Computed values

InSb4Te7 (#164) | r2SCAN+rVV10 | K0: 33 GPa
Pd5Au2Sn (#139) | r2SCAN+rVV10 | K0: 179 GPa
HfZrSb (#62) | DFT (r2SCAN) | K0: 121 GPa
Hf3Sn (#139) | DFT (r2SCAN) | K0: 118 GPa
Ca4Rh3 (#15) | DFT (r2SCAN) | K0: 46 GPa
SrCu4Si2 (#65) | DFT (r2SCAN) | K0: 93 GPa
fct FePt | DFT (r2SCAN) | K0: 218 GPa [experimental value: FePt (L1_0 tetragonal, P4/mmm): bulk modulus = 231 GPa (300 K, high-pressure synchrotron powder XRD)]
K2SnBi (#11) | DFT (r2SCAN) | K0: 17 GPa
BiSbTe2S (R3m) | DFT (r2SCAN) | K0: 21 GPa
ScGa2 (Imma) | DFT (r2SCAN) | K0: 90 GPa
La3AlO (Pm-3m) | DFT (r2SCAN) | K0: 71 GPa
Y2MnFeO6 (#14) | DFT (r2SCAN) | K0: 175 GPa